Computed values

At the DFT (PBEsol) level, ordered HgS0.5Se0.5 in P4/nmm, No. 129 (in the Pb2SSe lattice) shows a calculated band-gap energy of 0.00 eV. At the DFT (PBEsol) level, N5Nb2Ti2Zr in R3m, No. 160 (applied [0001]–[1-100] shear of +4.5%) shows a calculated band-gap energy of 0.00 eV. According to LDA (VWN), Pt2Si3 in P-3m1 has a calculated band-gap energy of 0.00 eV. According to optB88-vdW, ZnSn3O4 in P4mm (on the lattice of CdSn3O4) has a calculated band-gap energy of 1.38 eV. At the DFT (PBEsol) level, GaAlNAs in P3m1 (+1.6% biaxial strain in the (0001) plane) shows a calculated band-gap energy of 0.00 eV. According to HSE06@PBE, ordered SrHf0.5Zr0.5N2 in C2/m, No. 12 (uniaxial strain ε = +4.5% along [100]) has a calculated band-gap energy of 1.15 eV. According to HSE06@PBE, MgZn5Se6 in P3m1 (+1.6% biaxial strain in the (10-10) plane, other dimensions held) has a calculated band-gap energy of 2.43 eV. According to DFT (PBE), CoMnPdPt in Pmm2, No. 25 (remark: not the ground state) has a calculated band-gap energy of 0.00 eV. According to PBEsol+D3(BJ), ordered Ge1.5SnSi0.5N4 in Pm, No. 6 (uniaxial strain ε = +2% along [100]) has a calculated band-gap energy of 1.41 eV. At the HSE06@PBE level, BeSeTeZn in P3m1, No. 156 ((0001) in-plane biaxial strain of +3%, no out-of-plane cell relaxation) shows a calculated band-gap energy of 2.06 eV. According to mBJ, AlAsO4 in P3221 has a calculated band-gap energy of 6.46 eV. At the r2SCAN meta-GGA level, K2MnF4 in I4/mmm (-0.75% uniaxial strain along [110]) shows a calculated band-gap energy of 2.89 eV. At the rev-vdW-DF2 level, Cu6MoS8Sn in Pm, No. 6 shows a calculated band-gap energy of 0.16 eV. According to PBE0@PBE, BaCl2 in P-62m (-3% uniaxial strain along [0001], other dimensions held) has a calculated band-gap energy of 6.46 eV. At the DFT-LDA level, HgZn3S4 in P3m1 (+0.75% biaxial strain in the (0001) plane) shows a calculated band-gap energy of 0.61 eV. According to PBEsol0, cubic O3SrTi (uniaxial strain ε = +1.6% along [111]) has a calculated band-gap energy of 3.88 eV. When unstrained O3SrTi (Pm-3m) is measured, the band gap is 3.2 eV (bulk). According to LAK, Ge3Pb in P63mc, No. 186 has a calculated band-gap energy of 0.00 eV. At the GW (G0W0 from LDA) level, wurtzite SiGe in P63mc (at 4 GPa) shows a calculated band-gap energy of 0.75 eV. When Si0.5Ge0.5 (alloy, amorphous) is measured, the optical gap is 1.45 eV (film, hydrogenated a-Si,Ge:H, about 50 at.% Ge, glow discharge, Tauc plot). According to DFT (PBEsol), InTe-I (applied [001]–[100] shear of +4.5%) has a calculated band-gap energy of 0.00 eV. As measured, unstrained InTe (tetragonal TlSe-type, I4/mcm) has a band gap of 0.4 eV (77 K, scanning tunnelling spectroscopy). At the DFT (PBEsol) level, FGaMnO5Sr2 in Pmmm, No. 47 (applied [100]–[001] shear of +1.5%) (remark: not the ground state) shows a calculated band-gap energy of 0.00 eV. According to HSE06 hybrid DFT, HfSe4Sn in P-3m1, No. 164 (pressure: 6 GPa) (remark: doubtful: the k-points may have missed a band edge, or a crossing of bands) has a calculated band-gap energy of 0.29 eV. At the GW (G0W0 from PBE) level, ordered In0.5Ga0.25Al0.25N in P3m1, No. 156 (pressure: 9 GPa) shows a calculated band-gap energy of 1.39 eV. According to DFT-LDA, GaAsS2Se2 in Pm has a calculated band-gap energy of 0.00 eV. According to HSE06 hybrid DFT, BiSb3Se2Te4 in R3m, No. 160 has a calculated band-gap energy of 0.31 eV.